Compound; Space group; System; observed; Functional; Remark; Calculated smallest direct gap [eV]
cubic LAO; Pm-3m, No. 221; (110) plane strained biaxially by +1.5%; unstrained LaAlO3 (perovskite, R-3c): band gap = 5.6 eV; SCAN; -; 3.944
NaAgO2; C2/m, No. 12; -; -; HSE06@PBE; -; 2.694
β-germanium(IV) nitride; P63/m, No. 176; relaxed from P63; -; PBE0@PBE; -; 4.051
PTO; Pm-3m, No. 221; same cell size and shape as PbHfO3; -; B3LYP; -; 3.175
AlIn2GaN4; Cm, No. 8; +1.5% shear, axes [010] and [100]; -; PBE0@PBE; -; 2.318
AlB2N3; Imm2; -; -; HSE06@PBE; -; 4.728
Si5C3Ge2; I-4m2, No. 119; -; -; GFN1-xTB (tight binding); -; 0.419
CdAs2O6; P-31m; +2% biaxial strain in the (0001) plane; -; PW91; -; 2.040
HfZr3O8; P-42m, No. 111; +2% biaxial strain parallel to (001), zero out-of-plane strain; -; DFT-PBEsol; -; 3.833
Pb3LaTa3O12; R3m, No. 160; -; -; DFT-PBEsol; -; 2.888
MgZnSeTe; P3m1, No. 156; -; -; HSE06@PBE; -; 2.537
In8SeSTe6; Cmm2; -; -; DFT-HSE06; -; 0.428
Ge2TiSnO6; R3m, No. 160; -; -; DFT-r2SCAN; -; 2.105
Tl2As2SnS6; P-3, No. 147; -; band gap = 1.68 eV (powder, diffuse reflectance); rev-vdW-DF2; -; 0.967
2H delafossite copper gallium oxide; -; -; CuGaO2 (Pna21): band gap = 1.47 eV (powder, diffuse reflectance absorption edge); r²SCANh; -; 3.012
ZnTe; F-43m; -1.5% biaxial strain in the (001) plane; unstrained ZnTe (cubic, F-43m): band gap = 2.25 eV (300 K); PBE+D3; -; 1.289
ScBiAl2O6; R3; +1.6% uniaxial strain along [0001], other dimensions held; -; PBE0; doubtful: the step to a band edge, which was taken from another method's bands, may not hold here; 5.185
zincblende magnesia; -; -; MgO (magnesia, Fm-3m): band gap = 7.8 eV; DFT-PBEsol; -; 3.501
delafossite copper tantalum nitride; R-3m, No. 166; -2% strain applied along the [1-100] axis; -; DFT-PBE; -; 0.750
ZrSi3O8; Immm; -; -; DFT-r2SCAN; -; 3.770
In2Ga3As5; Imm2, No. 44; (001) plane strained biaxially by -2.4%; Ga0.6In0.4As (alloy, F-43m): band gap = 0.9 eV (polycrystal, direct, n-type, extrapolated to 0 K, optical absorption); HSE06+D3(BJ); -; 0.927
SnGe5; P21, No. 4; -; -; DFT-PBEsol; -; 0.224
InN; F-43m; -; band gap = 0.61 eV (zincblende, direct); DFT-HSE06; -; 0.359
MgZnSi4O10; Amm2, No. 38; same cell size and shape as MgZnGe4O10; -; DFT-PBE; -; 2.837
Al4PAsSb2; Ama2, No. 40; -; -; DFT (LDA); -; 0.825
t-selenium; -; +2% biaxial strain parallel to (0001), zero out-of-plane strain; unstrained Se (P3221): smallest direct gap = 1.95 eV (at an unstated temperature); HSE06@PBE; -; 1.231
Sn2CO6; C222, No. 21; -; -; DFT (LDA); -; 1.404
hexagonal Na3Sb; P63/mmc; -; band gap = 1.1 eV (α); DFT-HSE06; -; 1.062
Sn2HfS6; P-3m1; -3% biaxial strain in the (0001) plane; -; GLLB-SC; -; 2.418
GaB3N2P2; P3m1, No. 156; -; -; HSE06@PBE; -; 1.075
BaSrHfSnO6; F-43m, No. 216; -0.75% strain applied along the [110] axis; -; HSE06@PBE; -; 5.967
InScO3; R32, No. 155; +2.25% shear, axes [1-100] and [0001]; -; HSEsol; -; 4.646